{"compound": "GaIn2As3", "space_group": "C2/m", "system": "+2% (001) biaxial strain", "method": "DFT-HSE06", "calculated Eg [eV]": 0.0}
{"compound": "C14H8AgP6O2", "space_group": "P-1", "system": "at 3 GPa", "method": "BEEF-vdW", "electronic DOS in a window of about ±0.4 eV centered on the Fermi energy [states/eV per atom]": 0.101}
{"compound": "ZnCa2Sb2", "space_group": "C2/m", "method": "DFT-HSE06", "enthalpy of formation [eV per atom]": -0.8}
{"compound": "K2N2Cl", "space_group": "C2/m", "system": "+2.25% strain along the [100] axis, no transverse cell relaxation", "method": "v2-sregTM", "calculated Eg [eV]": 0.0}
{"compound": "NiHf2Si2", "space_group": "C2/m", "system": "-1.2% (001) biaxial strain", "method": "DFT (LDA)", "calculated Eg [eV]": 0.0}
{"compound": "Si2GeSn", "space_group": "P2/m", "system": "+1.5% biaxial strain in the (010) plane", "method": "PET-OMat-S (machine-learned potential)", "total energy per atom referenced to zero strain [meV per atom]": 4.464, "average in-plane stress (tensile positive) [GPa]": 1.873}
{"compound": "NbO2 (niobium(IV) oxide)", "space_group": "I41/amd", "system": "-1.5% (001) biaxial strain", "method": "LAK", "electronic DOS in a window of about ±0.2 eV centered on the Fermi energy [states/eV per atom]": 0.211}
{"compound": "GdLa6Se8", "space_group": "Fm-3m", "system": "-2.4% (001) biaxial strain", "method": "PET-OMat-S (machine-learned potential)", "total energy per atom referenced to zero strain [meV per atom]": 17.62, "average in-plane stress (tensile positive) [GPa]": -4.191}
{"compound": "α-magnesium pyrovanadate", "system": "-2% [010] uniaxial strain", "method": "DFT-r2SCAN", "remark": "without LO-TO splitting", "highest optical phonon frequency at Γ [cm⁻¹]": 1007}
{"compound": "Cd2MgSeTe2", "space_group": "Immm", "method": "SevenNet-0 (machine-learned potential)", "softest optical mode frequency at q = 0 (negative if unstable) [cm⁻¹]": -33.32}
{"compound": "Zn2SbNi3O8", "space_group": "R-3m", "method": "PBEsol+SOC", "remark": "not the ground state", "total magnetic moment per atom [μB per atom]": 0.4}
{"compound": "InGeP", "space_group": "Cm", "method": "optB86b-vdW", "electronic DOS in a window of about ±0.2 eV centered on the Fermi energy [states/eV per atom]": 0.377}
{"compound": "ScCl3 (scandium(III) chloride)", "space_group": "P63/m", "method": "evGW0@r²SCAN", "calculated Eg [eV]": 6.7}
{"compound": "Ta3W2Nb4", "space_group": "P-3m1", "method": "DFT-r2SCAN", "enthalpy of formation [eV per atom]": 0.0}
{"compound": "Al2Ga3InN6", "space_group": "C222", "method": "GW (G0W0@PBEsol)", "calculated lowest direct band-gap energy E_dir [eV]": 2.949}
{"compound": "SnFI", "space_group": "Pnma", "method": "rVV10", "direction-averaged hole mass mh (harmonic mean) [m₀]": 1.067, "GH [GPa]": 8.81, "E_Hill [GPa]": 23.93, "Poisson's ratio (Hill)": 0.359, "longitudinal wave velocity of the polycrystalline aggregate [km s⁻¹]": 2.717}
{"compound": "AgZr3Hf3Sb2", "space_group": "P-62m", "method": "PET-OMat-S (machine-learned potential)", "elastic constant C44 [GPa]": 66.26, "Poisson's ratio (Hill)": 0.330, "longitudinal wave velocity of the polycrystalline aggregate [km s⁻¹]": 4.202, "polycrystalline transverse sound velocity [km s⁻¹]": 2.115, "Debye temperature (elastic) [K]": 251.8}
{"compound": "NaGdS2", "space_group": "R-3m", "method": "DFT (LDA)", "total magnetic moment per atom [μB per atom]": 1.8, "observed": "saturation moment per atom 1.8 μB (powder, 0.5 K, SQUID magnetometry)"}
{"compound": "HgPbCdMgSe4", "space_group": "I-4", "system": "at 6 GPa", "method": "DFT-HSE06", "mean atomic volume [Å³/atom]": 28}
{"compound": "PbSi7C3Ge5", "space_group": "R3m", "system": "at 4 GPa", "method": "GFN1-xTB (tight binding)", "calculated Eg [eV]": 0.0}
{"compound": "AlGa6AsSb6", "space_group": "R3m", "system": "-1% (0001) biaxial strain", "method": "DFT-r2SCAN", "a-axis lattice constant [Å]": 4.258, "unit-cell edge length c [Å]": 74.02, "volumetric mass density [g/cc]": 5.362, "average nearest-neighbor distance ⟨dNN⟩ [Å]": 2.598, "shortest As nearest-neighbour distance [Å]": 2.460, "longest As bond length in the first coordination shell [Å]": 2.564}
{"compound": "AuPAs", "space_group": "P213", "method": "SOGGA", "electronic DOS in a window of about ±0.4 eV centered on the Fermi energy [states/eV per atom]": 0.421}
{"compound": "Al3Cu3Ir2", "space_group": "P3m1", "system": "+1.5% (0001) biaxial strain", "method": "DFT-r2SCAN", "a-axis lattice constant [Å]": 4.226, "unit-cell edge length c [Å]": 7.572, "volumetric mass density [g/cc]": 9.303, "average nearest-neighbor distance ⟨dNN⟩ [Å]": 2.472, "shortest Ir nearest-neighbour distance [Å]": 2.440, "longest Ir bond length in the first coordination shell [Å]": 2.779}
{"compound": "Ga2ScAlO6", "space_group": "C2/m", "system": "on the lattice of Lu2ScAlO6", "method": "SCAN", "remark": "doubtful", "direction-averaged hole mass mh (harmonic mean) [m₀]": 0.999}